MgZn7O8 [P3m1, #156] was studied in MACE-MPA-0 (machine-learned potential), where its volume per atom equals 12.4 Å³ per atom.

Within DFT-PBEsol, Pd2InHf [P4/mmm, #123] is found to have a volume per atom of 17.7 Å³ per atom.

Within DFT-r2SCAN, Sc3InN4 [Pm-3m, #221] (-1% uniaxial strain along [111]) is found to have a volume per atom of 11.7 Å³ per atom.

ZnGeO3 ilmenite was studied in r2SCAN+D3(BJ), where its volume per atom equals 9.9 Å³ per atom.

Ca2Cu2SbAs [Imma] was studied in r2SCAN+SOC, where its volume per atom equals 21.2 Å³ per atom.

Within r2SCANh, Ag2CuTaTe4 [P-42m] (at 1.5 GPa) is found to have a volume per atom of 29.3 Å³ per atom.

BaVF6 [R-3m, #166] was studied in r2SCAN-L, where its volume per atom equals 14.0 Å³ per atom.

SrLaIr2P2 [P-3m1, #164] was studied in DFT-r2SCAN, where its volume per atom equals 21.3 Å³ per atom.

Within DFT-PBEsol, HfTiO4 [C2/m, #12] is found to have a volume per atom of 12.7 Å³ per atom.

Within DFT-r2SCAN, PdCu2In [P4/mmm, #123] is found to have a volume per atom of 14.6 Å³ per atom.

rocksalt BaPo was studied in PBEsol0, where its volume per atom equals 44.3 Å³ per atom.

Y2AlSi2 [C2/m, #12] was studied in DFT-HSE06, where its volume per atom equals 20.2 Å³ per atom. In experiments on Y2AlSi2 (Immm), the volume is 20.17 Å³/atom (diffraction).